Calculated properties

DFT (PBEsol) predicts that the (010) face of orthorhombic Hf5C4N in Immm (9.2 Å thick film) has a surface energy γ of 1.92 J/m2.
hybrid DFT (HSE06) gives Sc at the Nb position in orthorhombic NbVO5 in Pnma (1 of 4 replaced) (remark: doubtful) a calculated largest gap near EF of 1.323 eV.
DFT (LDA) predicts that the (110) face of monoclinic Mg13Mn in C2/m (14.2 Å thick film) (remark: not the ground state) has a density of states N(E) averaged over approximately EF ± 0.2 eV of 0.557 states/eV per atom and a highest spin moment of any atom of 3.340 Bohr magnetons.
DFT (PBEsol) predicts that tetragonal SrRu2GeAs in I4mm (remark: without LO-TO splitting) has a highest optical phonon frequency at Γ of 281 cm-1.
hybrid DFT (HSE06) predicts that the (010) face of monoclinic Ag3Cd2BiO6 in C2/m (15.2 Å thick film) has a calculated electronic band gap of 0.94 eV.
DFT (r2SCAN) predicts that trigonal Hf3PdNiAuAl3 in P3 has a density of states N(E) averaged over approximately EF ± 0.4 eV of 0.486 states/eV per atom.
SevenNet-l3i5+D3(BJ) (machine-learned potential) predicts that the (100) face of tetragonal Ca4ZnO5 in I4 (11.0 Å thick film) has a surface energy γ of 1.22 J/m2.
r²SCAN+D3(BJ) gives a neutral S vacancy (site 2 of 5) in TiSn3S5Se3 in P1 (24-atom cell) an average outward relaxation of the first-neighbor shell around the defect of 0.103 angstrom and a largest displacement magnitude among host-lattice atoms of 0.487 angstrom.
DFT (r2SCAN) gives rhombohedral Ni2AuSn4 in R-3m a heat of formation of -0.18 eV/atom.
DFT (r2SCAN) gives Ge at the Ga position (14-fold site) in tetragonal Ir3PtGa4 in P4/mmm (1 of 16 replaced) an a-axis lattice constant of 2.899 angstrom, a cell length c of 13.48 angstrom, an average of the 14 shortest interatomic distances from the doping site of 2.799 angstrom and a relative change in volume per atom of 0.216 %.
Measurements on CuCr2Se4 (Fd-3m) find a saturation moment per atom of 0.68 μB (5 K, magnetometry). hybrid DFT (HSE06) predicts that spinel CuCr2Se4 has a magnetic moment of 0.81 μB/atom.
SevenNet-0 (machine-learned potential) gives tetragonal Sc5MnCu4 in P4/mmm a mean atomic volume of 17.3 A^3/atom.